Calculated properties

Formula  Symmetry  System  experimental value  Method  Remark  Result
La2CrO6  No. 121  -  La2CrO6 (C2/c): band gap 2.39 eV (powder, diffuse reflectance absorption edge)  PBEsol  -  computed energy gap 2.3 eV
Fe2PtMn9  No. 123  on the lattice of Fe2PtNi9  -  LDA  doubtful  mean nearest-neighbour (NN) spacing 2.422 Å; ⟨dNN⟩ (Mn site, 12-fold coordination) 2.468 Å
Co3Ni4Cu3  No. 156  -  -  PBEsol  -  computed energy gap 0.0 eV
zinc-blende BAs  -  -  volume 13.63 Å³/atom (diffraction)  CHGNet 0.3.0 (machine-learned potential)  -  volume per atom 14 Å³ per atom
HfTi2CN2  No. 156  -  -  r²SCAN  -  volume per atom 10 Å³ per atom
Mn3PdN  No. 115  on the lattice of Mn3AgN  -  PBE  -  magnetization M 0.0 μB/atom
Ge3C  P-3m1  -  -  PBEsol  -  ΔEf 0.5 eV/atom
BaSnF6  R-3  -  -  HSE06@PBE  -  computed energy gap 7.9 eV